Computed values

When the (001) surface of PdNi2Sn4 in C2/m, no. 12 (10.1 Å slab) is calculated with SG4, the calculated bandgap is 0.0 eV.

We ran HSE06+D3(BJ) on Zr3Se4Te2 in C2/m and found that its calculated bandgap is 0.3 eV.

When the (11-20) surface of SrSnO3 in R-3c, no. 167 (5.8 Å slab) is calculated with HISS, the calculated bandgap is 4.2 eV. As measured, bulk SrSnO3 (Pnma) has a band gap of 3.93 eV.

When Ti4AuIn3 in P4/mmm, no. 123 is calculated with r2SCAN+SOC, the calculated bandgap is 0.0 eV.

When Mg8Pt2Bi3 in Cmmm, no. 65 is calculated with HSE06 hybrid DFT, the calculated bandgap is 0.0 eV.

When the (001) surface of ε-Au3In (20.5 Å slab) is calculated with HSE06 hybrid DFT, the calculated bandgap is 0.0 eV.

We ran r2SCANh on SrZnO2 in P3_121, no. 152 and found that its calculated bandgap is 3.6 eV. When SrZnO2 (Pnma) is measured, the band gap is 3.95 eV (nanostructure, optical absorption edge).

We ran HSE06 hybrid DFT on the (100) surface of La3CoBi in I4/mcm, no. 140 (14.9 Å slab) and found that its calculated bandgap is 0.0 eV.